Calculated properties

Formula, Space group, Theory, Result, lab value
triclinic FeVP4O14, "P1, no. 1", r2SCAN+U, largest spin moment within a sphere 4.09 μB, -
tetragonal GaNiFeNb, "I-4m2, no. 119", DFT (r2SCAN), largest spin moment within a sphere 2.02 μB, -
Ba3NbV2O9, Cm, r2SCAN+U, largest spin moment within a sphere 1.43 μB; best other order less best altermagnet -111 meV per magnetic atom, -
double perovskite MoMnSr2O6, "P21/c, no. 14", r2SCAN+U, largest spin moment within a sphere 4.16 μB; best other order less best altermagnet -3.4 meV per magnetic atom, "ordered moment 4.17 μB (for Mn, 1.8 K, neutron powder diffraction)"